DFT results

Mg$_2$CdZnO$_4$ (P3m1) (P = 1.5 GPa) was studied in LDA (remark: doubtful), where its orientationally averaged electronic relative permittivity ε$_r$,∞ equals 4.212.

PbF2 (Fm-3m) was studied in WC, where its volume equals 17.1 Å3/atom. Experiment gives it a volume of 17.38 Å³/atom (diffraction).